Compound; Symmetry; Theory; Remark; Result; experiment
Al₂CoHf₂Ir₂Ni; P4̄m2; r2SCAN; metallic, and in good metals electrons carry most of the heat; "bulk modulus divided by modulus of rigidity 2.72; longitudinal sound velocity 4.82 km s⁻¹; sound velocity v_T (shear mode) 2.40 km s⁻¹; v_m 2.69 km s⁻¹; θ_D 326 K; theoretical minimum κ_L 0.89 W/m·K"; -
Mo2CrFe3; R-3m; r2SCAN+SOC; -; "local orbital moment on Cr for spin quantisation along the c axis -0.028 Bohr magnetons; local orbital moment on Fe for spin quantisation along the c axis 0.054 Bohr magnetons; Cr orbital moment for magnetization along the a axis -0.026 Bohr magnetons; Fe orbital moment for magnetization along the a axis 0.054 Bohr magnetons"; -
H₃NiO₇SY; Pnma; r2SCAN+U; -; "E_hull 0.0 meV/atom; volumetric mass density 3.76 g/cm³"; -
MoN₂; P6̄m2; r2SCAN; -; "∂E_g/∂p 7.5 meV/GPa; theoretical band-gap deformation potential dE_g/d ln V -2.54 eV; theoretical hydrostatic deformation potential of the lowest direct gap (dE/d ln V) -3.12 eV; K 337 GPa"; MoN2 (3-layer polytype, R3m): bulk modulus = 77 GPa (powder, 300 K, synchrotron XRD in diamond-anvil cell)